Calculated properties

PbBiO2I (I4mm) | HSE06+D3 | theoretical bandgap: 2.5 eV; vs observed: PbBiO2I (alloy, I4/mmm): band gap 2.2 eV (absorption edge in diffuse reflectance at ambient pressure)
Ag2HgSiTeS3 (Cm) | r2SCAN+rVV10 | formation energy from the elements: -0.3 eV per atom
YAlSe3 (Pm) | DD-r2SCANH with spin-orbit coupling | Eg^dir − Eg (DD-r2SCANH): 0.03 eV
Ga2BiSb (I-42d) | Boltzmann equation in r2SCAN+rVV10 (remark: without scattering by electrons) | anisotropy factor κ_lat(max)/κ_lat(min) at room temperature from the BTE with the r2SCAN meta-GGA: 1.16 | lattice thermal conductivity along the least conductive direction at room temperature (BTE, r2SCAN): 12.26 W/(m K) | direction-averaged lattice contribution to the thermal conductivity at room temperature from Boltzmann transport theory at the r2SCAN level: 13.57 W/(m K)
Ga2Si2O7 (P-1) | hybrid DFT (HSE06) | theoretical smallest direct gap: 6.02 eV
Fe3Al2B2 (Cmmm) | DFT (r2SCAN) | ρ_calc: 5.77 g/cc | E_compound − E_competing phases: 29 meV per atom | energy of cohesion: 5.06 eV per atom | electronic DOS g(EF): 0.34 per eV per atom
ordered CdTe0.75S0.25 (P3m1) | DD-RSH-CAM with spin-orbit coupling | theoretical lowest direct band-to-band transition energy minus band gap in DD-RSH-CAM: 0.00 eV
TmGaO3 (Pnma) | DFT (r2SCAN) (remark: 4f levels left out) | theoretical smallest direct gap: 4.81 eV
Mn3Co4Al (I4/mmm), (102) surface | DFT (r2SCAN) | surface energy γ: 2.6 J m-2
ordered Hg0.25Cd0.75Se (P-43m) | DFT (r2SCAN) | λ (r2SCAN, 0.1 holes/atom): 0.21 | r2SCAN logarithmically averaged phonon energy ħω_log at a doping of 0.1 holes per atom: 6.4 meV | Tc (anisotropic, r2SCAN, 0.1 holes/atom): 0.0 K | r2SCAN superconducting transition temperature at a doping of 0.1 holes per atom: 0.0 K
B2 RuAl (Pm-3m) | DFT (r2SCAN) | spin polarization of the current (negative for minority spin): 0.00 % | lowest plasma frequency ωp along any direction: 8.03 eV | highest Drude plasma frequency along any direction: 8.03 eV | ρ0λ: 5.6 10⁻¹⁶ Ω m² | ρ × λ (best axis): 5.6 10⁻¹⁶ Ω m² | highest ρλ among the transport axes: 5.6 10⁻¹⁶ Ω m²
(310)-oriented La4ThBi5 surface (I4/m) | r2SCAN+rVV10 | surface energy γ: 0.7 J m-2
rock-salt ScSe (Fm-3m) | DFT (PBEsol) | ρ(300 K): 41 μΩ·cm
Ba2LaWO6 (P4/mnc) | hybrid DFT (HSE06) | theoretical smallest direct gap: 0.76 eV
CrO(PO4) (P4/n) | Meep, on r2SCAN+rVV10 with the gap of HSE06 | wire grid polarizer contrast ratio at 365 nm: 1.1 dB | 365 nm transmittance as a wire-grid polarizer: 94 %
Au5CdAl2 (Immm), (103) surface | DFT (r2SCAN) | work function: 4.4 eV
Y3As2Te (Immm) | DFT (r2SCAN) | magnetic moment per atom: 0.0 μB per atom
gamma-FeSi2 | DFT (r2SCAN) | bulk modulus B0: 150 GPa; vs observed: FeSi2 (Cmce): bulk modulus 243.5 GPa
Ra3Sr3Sb2N2 (P63/mmc) | r2SCAN+rVV10 | formation energy from the elements: -1.0 eV per atom
Ag3TeSe4 (Cmmm) | r2SCAN+rVV10, from the optical spectrum | plasma frequency ωp of the free electrons: 4.29 eV
Ca9Bi3N2 (P-3m1) | DFT (r2SCAN) | mean imaginary relative permittivity ε″ due to interband transitions in the 800–2500 nm range: 5.6 | mean absorption cross section per unit volume of a small sphere in water at wavelengths from 700 to 1350 nm: 5.7 μm² per μm³ | mean absorption cross section per unit volume of a small sphere in water at wavelengths from 400 to 700 nm: 8.2 μm² per μm³
(100)-oriented In3SbTe3 surface (Cm) | r2SCAN+rVV10 (remark: may be polar) | surface energy γ: 0.5 J m-2
La3ZnO (Imma) | DFT (r2SCAN) | electrical resistivity of a square nanowire 8 nm wide at room temperature (r2SCAN, with any SOC correction): 108.6 μΩ·cm | Drude relaxation time at room temperature: 6.01 fs | r2SCAN Ziman electron-phonon resistivity at 77 K, SOC-corrected where applicable: 19.63 μΩ·cm | r2SCAN plasma frequency: 2.97 eV | temperature coefficient of the phonon-limited resistivity at room temperature (r2SCAN, with any spin-orbit correction): 0.348 % per K | maximum-to-minimum directional resistivity ratio from r2SCAN with any spin-orbit coupling correction: 1.13
Han purple (BaCuSi2O6) (I4/mmm), (001) face | DFT (r2SCAN) (remark: may be polar) | surface energy γ: 1.4 J m-2
herzenbergite (SnS) | optB88-vdW | volume per atom: 25 Å³ per atom; vs observed: volume 24.19 Å³/atom (diffraction)
ordered MgTe0.8S0.2 (I-4m2), start: r²SCAN | G0W0@r2SCAN | minimum direct band gap Eg (G0W0 on r2SCAN): 3.93 eV | ΔEg (direct minus fundamental, G0W0 from r²SCAN): 0.00 eV
Ca4PdO6 (R-3c) | hybrid DFT (HSE06) | lattice contribution to the a-axis thermal conductivity at room temperature (HSE06 + BTE): 3.17 W/(m K) | bb component of the lattice thermal conductivity tensor at room temperature (BTE with HSE06 force constants): 3.17 W/(m K) | HSE06 lattice thermal conductivity κ_lat in the c direction at room temperature from the phonon Boltzmann equation: 5.02 W/(m K) | thermal-conductivity-weighted median phonon mean free path at room temperature from HSE06 BTE calculations: 11.9 nm | mean lattice contribution to the thermal conductivity at room temperature with all elements monoisotopic (Boltzmann equation, HSE06): 3.81 W/(m K) | relative weight of the four-phonon channel in the scattering of phonons that carry heat, from HSE06-based Boltzmann transport at room temperature: 9.7 %
Cd2ScSbO6 (R3) | DFT (r2SCAN) | lattice contribution to the thermal conductivity along a at room temperature (Boltzmann transport, r2SCAN functional): 4.54 W/(m K) | lattice thermal conductivity along the b axis at room temperature (BTE, r2SCAN): 4.54 W/(m K) | κL along c at room temperature (r2SCAN-BTE): 4.36 W/(m K) | phonon mean free path at 50% cumulative lattice thermal conductivity at room temperature (BTE, r2SCAN): 66.2 nm | lattice contribution to the thermal conductivity at room temperature (directional average, single isotope per element, r2SCAN + BTE): 4.50 W/(m K) | four-phonon (4ph) share of scattering among the phonons responsible for heat transport at room temperature from the Peierls–Boltzmann equation in r2SCAN: 12.0 %
Nb2C (P-3m1) | DFT (r2SCAN) | ρ_calc: 7.75 g/cc | E_compound − E_competing phases: 11 meV per atom | energy of cohesion: 7.39 eV per atom | electronic DOS g(EF): 0.28 per eV per atom; vs observed: density 7.85 g/cm³ (Mo2C type, x-ray); Nb2C (hexagonal, P63/mmc): cohesive energy 8.1 eV per atom (atomization energy from thermochemical data at 298 K)
(102)-oriented HfSe2S surface (P21/m) | r2SCAN+rVV10 | surface energy γ: 0.3 J m-2
orthorhombic S | the Bethe-Salpeter equation for an X-ray absorption spectrum (on r2SCAN's bands) (remark: at one of S's 4 sites) | BSE-calculated cross-section σ at the first peak of the sulfur K-edge NEXAFS spectrum: 0.56 Mb
MgGeP2 (I-42d) | an optimally tuned hybrid with spin-orbit coupling | theoretical bandgap: 2.2 eV; vs observed: MgGeP2 (sphalerite, F-43m): band gap 2.0 eV